First-principles data

Within r2SCAN meta-GGA, Fe4Pt2CuGa in I4/mmm, tetragonal is found to have a shear modulus of elasticity of 77 GPa and a Young's modulus of 203 GPa.
LiNbVMoB6 in Pnma was studied in r2SCAN meta-GGA, where its shear modulus of elasticity equals 202 GPa and its Young's modulus equals 478 GPa.
MnCo2Ga4 in Cmmm, orthorhombic was studied in r2SCAN meta-GGA, where its shear modulus of elasticity equals 76 GPa and its Young's modulus equals 187 GPa.
Within r2SCAN meta-GGA, TiCrB4 in P6/mmm, hexagonal (non-spin-polarized) is found to have a shear modulus of elasticity of 239 GPa and a Young's modulus of 559 GPa.
orthorhombic MnNiGe in Pnma, orthorhombic was studied in r2SCAN meta-GGA, where its shear modulus of elasticity equals 52 GPa and its Young's modulus equals 136 GPa.
GdLuY2RuBr5 in P42/nnm was studied in r2SCAN meta-GGA, where its shear modulus of elasticity equals 16 GPa and its Young's modulus equals 39 GPa.
Within r2SCAN meta-GGA, V2FeRuAs2 in P2_1/m, monoclinic is found to have a shear modulus of elasticity of 79 GPa and a Young's modulus of 201 GPa.
Within r²SCAN+rVV10, Tl2YCuSe3 in P6_3/mmc, hexagonal is found to have a shear modulus of elasticity of 24 GPa and a Young's modulus of 62 GPa.
CaVN2 in R-3m, rhombohedral was studied in r2SCAN meta-GGA, where its shear modulus of elasticity equals 134 GPa and its Young's modulus equals 328 GPa.
Within r2SCAN meta-GGA, Hg3Cd4Te6I2 in P3m1, trigonal is found to have a shear modulus of elasticity of 9 GPa and a Young's modulus of 25 GPa.
Within r2SCAN meta-GGA, Rb6Ba14P6SI14 in P-3 is found to have a shear modulus of elasticity of 12 GPa and a Young's modulus of 29 GPa.
Within r²SCAN+U, SrCa3Cr4O8 in Pmm2, orthorhombic is found to have a shear modulus of elasticity of 58 GPa and a Young's modulus of 148 GPa.
Within r2SCAN meta-GGA, HfTiCrMn3 in P6_3mc, hexagonal is found to have a shear modulus of elasticity of 82 GPa and a Young's modulus of 178 GPa.
Fe2O3 in Imma, orthorhombic was studied in r²SCAN+U, where its shear modulus of elasticity equals 62 GPa and its Young's modulus equals 165 GPa. As measured, Fe2O3 (R-3c) has a Young's modulus of 228 GPa (298 K). As measured, Fe2O3 (hematite, R-3c) has a shear modulus of 95.2 GPa (isotropic polycrystalline average).
Within DFT (PBEsol), Co2TiIn in Fm-3m, cubic is found to have a shear modulus of elasticity of 76 GPa and a Young's modulus of 200 GPa.
spinel NiCo2S4 was studied in r2SCAN meta-GGA, where its shear modulus of elasticity equals 60 GPa and its Young's modulus equals 156 GPa.